Calculated properties

Ba2V3O9 in P2_1, monoclinic
functional: r2SCAN+U
volume: 15 Å^3/atom
experiment: volume 14.70 Å³/atom (diffraction)

Sr2La2MgMnO8 in Pmm2, orthorhombic
functional: r2SCAN
calculated E_gap: 2.7 eV

As2Se3 in C2/m
functional: r2SCAN+rVV10
theoretical density: 5.31 g/cc
energy relative to competing phases: 13 meV per atom
energy of cohesion: 2.96 eV per atom
experiment: As2Se3 (amorphous): density 4.63 g/cm³; As2Se3 (phase not stated): cohesive energy 2.93 eV per atom (heats of formation)

MgMoO3 in Pnma, orthorhombic
functional: r2SCAN+U
E_f: -2.4 eV per atom

Sr2Co4GaSi3 in P4mm, tetragonal
functional: r2SCAN
volume: 17 Å^3/atom

AcBiSe in P4/nmm, tetragonal
functional: r2SCAN+rVV10
magnetic moment: 0.0 μ_B/atom

NdTh5 in P4/mmm, tetragonal
functional: r2SCAN
remark: 4f moments left out
magnetic moment: 0.0 μ_B/atom

ZnSiN2 in I-42d
functional: r2SCAN
volume: 10 Å^3/atom

Ag2CuSbS4 in I-4
functional: r2SCAN
calculated minimum direct band gap: 0.19 eV

AgMg2AlTe4 in I-42m, tetragonal
functional: r2SCAN+rVV10
volume: 32 Å^3/atom

CaInSb in P4/nmm, tetragonal
functional: HSE06 with spin-orbit coupling
SOC-induced band gap narrowing (HSE06): 0.00 eV
HSE06 band gap without SOC: 0.00 eV

LiMn(CO3)2 in P-1, triclinic
functional: HSE06
calculated E_gap: 3.0 eV

Pb2ZrTiO6 in I4mm
functional: r2SCAN
theoretical density: 7.94 g/cc
energy relative to competing phases: 30 meV per atom
energy of cohesion: 5.90 eV per atom

HoPt5Si in P4/mmm, tetragonal, (111) surface
functional: r2SCAN
E_vac − E_F: 4.7 eV

FeCo7 in Im-3m, double counting: fixed, bands: r2scan, kelvin: 600
functional: r2SCAN+DMFT at 600 K with a fixed double counting, paramagnetic
E_g (DMFT, paramagnetic): 0.0 eV
largest long-lived local moment along one axis in paramagnetic DMFT: 2.28 μ_B
largest equal-time local moment along one axis in DMFT: 2.60 μ_B

Ti8Nb2Os in C2/m, monoclinic
functional: r2SCAN
remark: the magnetic order is undecided
maximum atomic magnetic moment μ_max: 0.32 μ_B
μ_0M_s: 0.00 T
unsigned degree of spin polarisation at E_F: 0.00 %
energy gain of the FM state over the most stable alternative spin configuration: -1 meV per magnetic atom

LaCoSb3 in Pbcm, orthorhombic
functional: r2SCAN
remark: the magnetic order is undecided
maximum atomic magnetic moment μ_max: 0.78 μ_B
μ_0M_s: 0.06 T
unsigned degree of spin polarisation at E_F: 9 %
energy gain of the FM state over the most stable alternative spin configuration: 1 meV per magnetic atom

RbLiPbO3 in P2_1/m, monoclinic
functional: r2SCAN
ε_elec from r2SCAN: 3.70

ZnAl2O4 spinel
functional: HSE06
calculated E_gap: 6.0 eV

MgMn2O4 in I41/amd
functional: PBEsol+DMFT at 600 K, paramagnetic
largest equal-time local moment along one axis in DMFT: 3.97 μ_B
largest long-lived local moment along one axis in paramagnetic DMFT: 3.89 μ_B

rock-salt BaO in Fm-3m
functional: r2SCAN
shear modulus of elasticity: 37 GPa
elastic modulus: 96 GPa
experiment: shear modulus 36.79 GPa (rock salt, 296 K, adiabatic, Hill average of single-crystal constants, ultrasonic pulse)

SrCuTeF in P21/m, no spin
functional: r2SCAN
E_f: -2.1 eV per atom

Lu4Hf3O12 in P-1, triclinic
functional: G₀W₀@r2SCAN
lowest direct E_g^QP (G0W0 from r2SCAN): 6.75 eV
smallest vertical gap minus band gap by single-shot GW on r2SCAN orbitals: 0.05 eV

Bi12TiO20 in I23, (310) surface
functional: r2SCAN
surface energy σ: 0.5 J/m2